Compound  Symmetry  Case  Functional  Remark  Result  lab value
Na3Li5Fe4O12  C2  element: Fe  r2SCAN, calibrated  -  isomer shift of ⁵⁷Fe 0.10 mm/s  -
orthorhombic NaV$_{2}$F$_{5}$  Imm2  -  r2SCAN+U  -  energy of formation -2.78 eV per atom  -
CsMn2AsS  Cmcm  -  DFT-PBE  -  theoretical band gap 0.55 eV  -
ScZr3Hg4  R-3m  -  DFT (r2SCAN)  -  density 10.86 g/cm³; cohesive energy 3.13 eV/atom  -
orthorhombic ordered Cs$_{0.2}$K$_{0.8}$Cl  Pmmn  -  r2SCAN+rVV10  -  theoretical least direct gap 5.57 eV  -
Li2Mg3(CN2)3(N3)2  C2/m  -  r2SCAN+rVV10  -  energy of formation -0.55 eV per atom  -
BaSnF4  P4/nmm  -  DFT-PBE  -  energy of formation -3.09 eV per atom  -
tetragonal ZrO$_{2}$  I4/mmm  -  hybrid DFT (HSE06)  -  theoretical least direct gap 5.98 eV  ZrO2 (monoclinic, P21/c): smallest direct gap 5.3 eV (electron energy loss spectroscopy)
WXe2Cl6  Fm-3m  -  r2SCAN+rVV10  -  bulk modulus 5 GPa  -
tetragonal CsEu$_{2}$Nb$_{3}$O$_{10}$  P4/mmm  -  DFT (r2SCAN)  the magnetic order is undecided  largest atomic moment 6.63 μB; magnetisation 0.66 T; size of the spin polarisation at Fermi level 88 %; lead of parallel spins over the best other order 2 meV per magnetic atom  -
orthorhombic Ba$_{2}$CuO$_{3}$  Immm  -  DFT (r2SCAN)  -  density 6.28 g/cm³; energy above competing phases -26 meV/atom; cohesive energy 4.94 eV/atom  -
triclinic Na$_{2}$Bi$_{2}$Sc$_{3}$F$_{17}$  P$\bar{1}$  -  r2SCAN+rVV10  -  theoretical band gap 4.90 eV  -